First-principles data

## orthorhombic SrCo$_3$O$_6$ (Cmcm, orthorhombic)
r2SCAN results
remark: the magnetic order is undecided
largest atomic moment: 0.25 μB
magnetisation: 0.00 T
size of the spin polarisation at Fermi level: 0.00 %
lead of parallel spins over the best other order: -1 meV per magnetic atom

## tetragonal Mn$_2$InGe (I4mm, tetragonal)
r2SCAN results
largest atomic moment: 3.71 μB
magnetisation: 0.02 T
size of the spin polarisation at Fermi level: 1 %
lead of parallel spins over the best other order: -129 meV per magnetic atom

## hexagonal Fe$_3$Ge$_2$Si (P6/mmm, hexagonal)
r2SCAN results
largest atomic moment: 2.16 μB
magnetisation: 0.00 T
size of the spin polarisation at Fermi level: 0.00 %
lead of parallel spins over the best other order: -14 meV per magnetic atom

## cubic Sr$_2$CrSbO$_6$ (Fm$\bar{3}$m, cubic)
r²SCAN+U results
largest atomic moment: 2.41 μB
magnetisation: 0.00 T
lead of parallel spins over the best other order: -6 meV per magnetic atom
experimental value: Sr2CrSbO6 (P-1): ordered moment = 2.368 μB (for Cr, 2 K, neutron powder diffraction)